Simulation summary

compound	space group	theory	static k value	measured
trigonal potassium hexafluoropalladate(IV) (K₂PdF₆)	P-3m1, No. 164	DFT (r2SCAN)	6.1	-
hexagonal gallium iodate (Ga(IO₃)₃)	P6₃, No. 173	DFT (r2SCAN)	8.1	-
orthorhombic Cs2 Li1 O4 V1	Cmc2₁, No. 36	DFT (r2SCAN)	7.8	-
LaHfF7	P21	DFT (r2SCAN)	7.7	-
rhombohedral Ir1 O6 Sc3	R-3, No. 148	DFT (r2SCAN)	14.0	-
CaTaSbO6	P-31c	DFT (r2SCAN)	13.5	-
rhombohedral In2 Mg3 Se6	R3, No. 146	r²SCAN and r²SCAN+rVV10	8.5	-
monoclinic Mg2 P2 Se6	C2/m, No. 12	r²SCAN and r²SCAN+rVV10	8.5	-
hexagonal Ba1 Mn1 O9 Si3	P-6c2, No. 188	r²SCAN+U and HSE06	8.5	-
tetragonal Ga2 Sr1 Te4	I422, No. 97	r²SCAN and r²SCAN+rVV10	13.0	-
monoclinic Ba1 O3 Pd1 Sr1	C2/m, No. 12	DFT (r2SCAN)	14.8	-
orthorhombic Cu1 Rb1 S4 Y2	Cmcm, No. 63	DFT (r2SCAN)	13.3	-
triclinic C₆H₁₂N₆O₁₀Zn	P-1, No. 2	r²SCAN and r²SCAN+rVV10	5.0	-
Ca2CuZn2P3	P63/mmc	DFT (r2SCAN)	17.7	-
pyrite-type zinc diselenide	Pa-3, No. 205	DFT (r2SCAN)	20.9	-
monoclinic copper germanium sulfide	-	DFT (r2SCAN)	13.9	-
tetragonal Cd1 Cl1 O15 Rb4 V5	P4, No. 75	DFT (r2SCAN)	10.7	-
BaAgAs	P-6m2	r²SCAN and r²SCAN+rVV10	21.7	-
orthorhombic Ag2 Ca1 S4 Si1	I222, No. 23	DFT (r2SCAN)	14.4	-
BaVO2(PO4)	P21/c	DFT (r2SCAN)	12.2	-
monoclinic Ba3 Ca1 Sr2 Te6	C2/m, No. 12	r²SCAN and r²SCAN+rVV10	11.1	-
fluorite-type cobalt(II) fluoride	-	r²SCAN+U and HSE06	8.3	CoF2 (rutile, P42/mnm): static permittivity = 4.91 (single crystal, along c, 300 K, infrared reflectivity)
CsHoS2	R-3m	r²SCAN and r²SCAN+rVV10	11.6	-
CrSiSe3	R-3	r²SCAN+rVV10 and PBEsol+U	11.9	-